Task: estimate the GGA-PBE result for orthorhombic TiNbSi2 [Cmmm, no. 65] ((001) biaxial strain, ε = +2.4%).
Answer: volume 15.8 Å³/atom

Q: What does GFN1-xTB (tight binding) give for trigonal Ga3AlP3Sb [P3m1, no. 156]?
A: The volume is 23.4 Å³/atom.

Task: estimate the PBE+U result for triclinic Y2FeGe4O12 [P-1, no. 2].
Answer: volume 13.9 Å³/atom

Q: What does PET-MAD-S 1.6 (machine-learned potential) give for trigonal Ga2NP [P3m1, no. 156]?
A: The volume is 15.5 Å³/atom.

Q: What does GGA-PBE give for orthorhombic HfZrSi2 [Pmc21, no. 26]?
A: The volume is 17.5 Å³/atom.

In experiments on unstrained RbAu3Se2 (P-3m1), the volume is 28.17 Å³/atom (diffraction).
Task: estimate the PET-OMat-S (machine-learned potential) result for RbAu3Se2 [P-3m1] (+3.6% biaxial strain in the (0001) plane).
Answer: volume 33.2 Å³/atom

Q: What does GGA-PBEsol give for tetragonal CaZnTi2O6 [P4/mmm, no. 123]?
A: The volume is 11.2 Å³/atom.

When unstrained Y2Si2O7 (C2/m) is measured, the volume is 12.92 Å³/atom (280 K, diffraction).
Q: What does GGA-PBEsol give for beta-Y2Si2O7 ((100) biaxial strain, ε = -3%)?
A: The volume is 12.5 Å³/atom.

Task: estimate the MACE-MPA-0 (machine-learned potential) result for tetragonal Ni2MnGa [I4/mmm, no. 139] (uniaxially strained by +1.5% along [100]).
Answer: volume 12.2 Å³/atom

Task: estimate the GGA-PBEsol result for tetragonal Fe4AsP [P4mm, no. 99] ((001) biaxial strain, ε = -1.2%).
Answer: volume 11.4 Å³/atom

When unstrained CsFeS2 (Immm) is measured, the volume is 28.79 Å³/atom (diffraction).
Q: What does GGA-PBE give for orthorhombic CsFeS2 [Immm, no. 71] (uniaxially strained by +0.5% along [010]) (remark: doubtful: it relaxed to a cell whose proportions differ from the given one's by over 8%)?
A: The volume is 29.9 Å³/atom.

In experiments on VNi2Sn (Fm-3m), the volume is 13.74 Å³/atom (diffraction).
Q: What does GGA-PBEsol give for L21 VNi2Sn?
A: The volume is 13.3 Å³/atom.

Task: estimate the GGA-PBEsol result for rhombohedral CdZnSn2O6 [R3, no. 146] (uniaxially strained by +1.5% along [0001]).
Answer: volume 12.2 Å³/atom

Q: What does GGA-PBEsol give for trigonal MgCd3Zn2Te6 [P3m1, no. 156] ((0001) biaxial strain, ε = +2%)?
A: The volume is 32.8 Å³/atom.

Q: What does rigid-ion Morse (force field) give for orthorhombic Ba2CaSn3O9 [Cmmm, no. 65]?
A: The volume is 13.7 Å³/atom.

Experiment gives BiPd (Cmc21) a volume of 20.90 Å³/atom (diffraction).
Q: What does GGA-PBEsol give for orthorhombic BiPd [Cmc21, no. 36]?
A: The volume is 21.2 Å³/atom.

Q: What does PET-OMAD-S (machine-learned potential) give for hexagonal Ni6GeSi2 [P-6, no. 174] (at p = 9 GPa)?
A: The volume is 10.5 Å³/atom.

Q: What does GGA-PBEsol give for tetragonal Pb2SnTiO6 [I4mm, no. 107]?
A: The volume is 12.9 Å³/atom.

Task: estimate the LDA result for orthorhombic PbZnO2 [Pmma, no. 51].
Answer: volume 17.3 Å³/atom

Q: What does r2SCAN+SOC give for hexagonal MoRu [P-6m2, no. 187] ((0001) biaxial strain, ε = +2.4%)?
A: The volume is 15.0 Å³/atom.

Task: estimate the GGA-PBEsol result for ZrSiC2 [R3m].
Answer: volume 13.1 Å³/atom

Q: What does GGA-PBE give for orthorhombic PtNiCu2Al4 [Pmmm, no. 47] ((001) biaxial strain, ε = -2%)?
A: The volume is 13.3 Å³/atom.

Task: estimate the PET-OMat-S (machine-learned potential) result for rhombohedral TiMoCSi [R3m, no. 160].
Answer: volume 13.0 Å³/atom

Task: estimate the LDA result for monoclinic PbSnSTe [C2/m, no. 12] (uniaxially strained by +1% along [010]).
Answer: volume 27.4 Å³/atom